Q: What does r2SCAN give for HfZr₅In₈ (space group #65)?
A: The average volume per atom is 23.7 Å³/atom.

Q: What does HSE06 give for the (11-20) facet of InAu₂Sb (space group #187) (8.6 Å thin film)?
A: The work function φ is 4.51 eV.

Task: estimate the r2SCAN result for a neutral Cu-on-Pt antisite in PtCu2Al (space group I-4m2) (32-atom cell, from the pure elements).
Answer: formation energy E_f 1.35 eV

Q: What does N12 give for a neutral Sn-site vacancy (V_Sn) (site 1 of 3) in La₂AgAu₃Sn₄ (space group #115) (supercell size: 30 atoms)?
A: The density of states within about 0.4 eV of the Fermi energy is 0.492 states/eV per atom.

Task: estimate the MACE-MPA-0 (machine-learned potential) result for Mo6S7Br (space group P1) (middle pair).
Answer: pair binding energy (negative = bound) 0.387 eV

Q: What does HSE06 give for Si₂₇PC₄ (space group #1) (widely separated impurity pair) (remark: doubtful: it includes the strain energy of another functional's geometry)?
A: The pair binding energy (negative = bound) is 0.157 eV.

Q: What does r2SCAN give for a neutral Mn-site vacancy (V_Mn) (site 1 of 2) in MgMn₂SnO₆ (space group #146) (supercell size: 40 atoms)?
A: The total spin moment per cell is 25 μ_B and the max. atomic spin moment m_s is 3.946 μ_B.

Task: estimate the PBEsol result for the (010) facet of Rb₂AgTaS₄ (space group #70) (16.9 Å thin film).
Answer: ionization potential (IP) 4.87 eV

Task: estimate the mBEEF result for Al at the Si position (Al_Si) in TiRuSi (space group #62) (1 out of 8) (remark: doubtful: it includes the strain energy of another functional's geometry).
Answer: substitution energy E_sub 0.97 eV

Task: estimate the LDA result for Sn at the Al position (Sn_Al) (next to 4 As) in Ga₅Al₂As₆Sb (space group #160) (1 out of 6) (remark: doubtful: it includes the strain energy of another functional's geometry).
Answer: substitution energy E_sub 1.60 eV

Task: estimate the PBEsol result for Cu2Sb-type MnAlGe (space group P4/nmm).
Answer: average volume per atom 14.4 Å³/atom
In experiments on MnAlGe (P4/nmm), the volume is 15.15 Å³/atom (diffraction).

Q: What does HSEsol give for a (110) film of FrTlCl3 (about 8 Å thick, with Br for the outermost Cl)?
A: The ionization potential (IP) is 7.00 eV.